Computed values

Cu1 Pb1 Sc1 (space group P-62m, No. 189), +1.6% isotropic strain within the (10-10) plane / r2SCAN+rVV10 / density of states within about 0.2 eV of the Fermi level 0.191 states/eV per atom
S6 Se2 V1 W3 (space group P3m1, No. 156), 1 GPa / r2SCAN+D3(BJ)-ATM / volume 18.3 Å³ per atom
Se (space group R-3m, No. 166), 2 GPa / r2SCAN+D4 / calculated band gap 0.00 eV; vs observed: Se (hexagonal, P3121) at ambient pressure: band gap 1.74 eV (300 K, direct)
Al2 Mg2 S3 Te2 (space group P-3m1, No. 164) / MACE-MPA-0+D3(BJ) (machine-learned potential) / lowest optical phonon at the zone centre (negative if imaginary) 31.85 cm⁻¹
Ti2Sb (space group P63/mmc) / HSE03 / calculated band gap 0.00 eV
Ag1 Ir4 Ta3 (space group P4/mmm, No. 123) / HSE06 (remark: doubtful: it includes the strain energy of another functional's geometry) / formation energy -0.47 eV per atom
Mo1 Nb2 Re1 Te8 (space group P3m1, No. 156) / rVV10 / volume 27.4 Å³ per atom
Sr2Ca2Bi2Se (space group I4/mmm) / PBEsol (remark: without LO-TO splitting) / highest zone-center phonon 346 cm⁻¹
In2 La2 O1 Y2 (space group I4/mmm, No. 139) / SevenNet-l3i5 (machine-learned potential) / shear modulus (Hill average) 17.55 GPa / Young's modulus (Hill average) 48.21 GPa / elastic constant C11 91.35 GPa / elastic constant C12 53.71 GPa / elastic constant C13 48.39 GPa / elastic constant C33 89.85 GPa
Ir3 Nb2 Ru3 (space group P-3m1, No. 164) / MS1 / formation energy -0.41 eV per atom
Nb4HgC2As (space group P-6m2) / PET-OMAD-S (machine-learned potential) / elastic constant C44 107.9 GPa / Poisson's ratio (Hill average) 0.275 / longitudinal speed of sound in a polycrystal 5.644 km/s / transverse speed of sound in a polycrystal 3.144 km/s / elastic Debye temperature 425.5 K
VFe2Al (space group Fm-3m), +1% biaxial strain in the (001) plane, other dimensions held / r2SCAN / mean distance to the nearest neighbour 2.466 Å / shortest distance from Fe to its first shell of neighbours 2.466 Å / longest distance from Fe to its first shell of neighbours 2.466 Å
O7 Sc2 Ti2 (space group Fd-3m, No. 227) / PBEsol (remark: doubtful) / hole mass (harmonic mean over directions) 1.038 m_e
NaAlAg2Cl6 (space group R3), at 6 GPa / PBEsol / volume 19.1 Å³ per atom
Cu1 Ga1 Mg4 (space group I422, No. 97), +2.4% isotropic strain within the (110) plane / WC / density of states within about 0.2 eV of the Fermi level 0.352 states/eV per atom
Ba1 O3 Pd1 (space group P6_3/mmc, No. 194) / PBEsol (remark: doubtful) / hole mass (harmonic mean over directions) 2.700 m_e
AgAuGeO2 (space group C2/c) / PBEsol (remark: doubtful) / electron effective mass 0.55 electron masses
cubic perovskite LaCuO3, 4 GPa / PBEsol / density of states within about 0.2 eV of the Fermi level 0.219 states/eV per atom
Ag1 Ga1 Te2 (space group Amm2, No. 38) / MVS / density of states within about 0.4 eV of the Fermi level 0.176 states/eV per atom
Cs2 Li2 Se4 Zr1 (space group C222, No. 21) / SevenNet-0+D3(BJ) (machine-learned potential) / shear modulus (Hill average) 10.58 GPa / Young's modulus (Hill average) 27.03 GPa / Poisson's ratio (Hill average) 0.277 / longitudinal speed of sound in a polycrystal 2.871 km/s / transverse speed of sound in a polycrystal 1.594 km/s / elastic Debye temperature 169.3 K
Co1 Pt6 Sn1 (space group P4/mmm, No. 123) / WC / density of states within about 0.2 eV of the Fermi level 1.095 states/eV per atom / spin polarisation near the Fermi level -34.14 % / largest spin moment on one atom 2.200 μB
Al3 In3 Se2 Te4 (space group Cm, No. 8), -1% isotropic strain within the (001) plane / HSE06+D3 / lattice constant a 18.68 Å / lattice constant b 4.013 Å / lattice constant c 10.59 Å / density 4.754 g/cm³ / mean distance to the nearest neighbour 2.623 Å / shortest distance from Al to its first shell of neighbours 2.489 Å
Br5 Hf1 I1 Tl2 (space group I4mm, No. 107) / HSE06 / calculated band gap 3.50 eV
Hf1 Nb4 Ta3 (space group Cmmm, No. 65) / HSE06 / density of states within about 0.2 eV of the Fermi level 1.233 states/eV per atom
Cu1 Pt4 U1 (space group F-43m, No. 216) / rVV10 / calculated band gap 0.00 eV
Ca1 Cu1 F2 O2 Sr1 (space group Cmcm, No. 63) / PBEsol+DMFT / largest instantaneous moment of a d shell 0.816 μB
YVO4 (space group I41/amd), +2% biaxial strain in the (100) plane, other dimensions held / SCAN / hole mass (harmonic mean over directions) 4.327 m_e
Cr1 Hf2 N5 Zr2 (space group Immm, No. 71), AFM stacking of FM (110) layers / HSE06 / calculated band gap 0.00 eV
Cr1 Rh2 Se4 (space group C2/m, No. 12), two-up, one-down spin sequence / HSE06 / largest spin moment on one atom 3.366 μB
CdSn2Se2Te (space group I4/mmm) / PBEsol / formation energy -0.38 eV per atom
Bi2 Ge3 Te6 (space group R-3m, No. 166) / r2SCAN+rVV10 / hole mass (harmonic mean over directions) 0.111 m_e
C6H12N2O4 (space group P-1, No. 2), 2 GPa / HSE06+D3 / lattice constant a 4.864 Å / lattice constant b 5.453 Å / lattice constant c 7.034 Å / density 1.627 g/cm³ / mean distance to the nearest neighbour 1.113 Å / shortest distance from N to its first shell of neighbours 1.028 Å; vs observed: C6H12N2O4 (P-1): a = 5.068, b = 5.592, c = 7.247 Å (single crystal, 120 K, single-crystal X-ray diffraction, on the paper's own axes)